ordered Sc₀.₅Al₀.₅N [Pmc2₁, orthorhombic] was studied in LDA, where its average volume per atom equals 11.3 Å^3/atom. Within PET-OMat-S (machine-learned potential), WPtAl [P4/nmm, tetragonal] is found to have an average volume per atom of 15.5 Å^3/atom. In3NPAs [P3m1] (at 2 GPa) was studied in rMS-RPBEl, where its average volume per atom equals 22.9 Å^3/atom. Within r2SCAN, MgSc2O4 [R3m] is found to have an average volume per atom of 11.8 Å^3/atom. Within r2SCAN, MnCo₂Al₃ [Cmmm, orthorhombic] (remark: not the ground state) is found to have an average volume per atom of 12.2 Å^3/atom. Experimentally, unstrained CuSbS2 (Pnma) has a volume of 20.69 Å³/atom (diffraction). Within HSE06, chalcostibite CuSbS2 [Pnma] (+2.4% uniaxial strain along [100]) is found to have an average volume per atom of 21.4 Å^3/atom. Ge2Sn4SiC [Amm2] was studied in r2SCAN+D3(BJ)-ATM, where its average volume per atom equals 24.8 Å^3/atom. CsNaPdH₂ [I4mm, tetragonal] (biaxially strained by +1.5% in the (001) plane) was studied in r2SCAN, where its average volume per atom equals 23.0 Å^3/atom.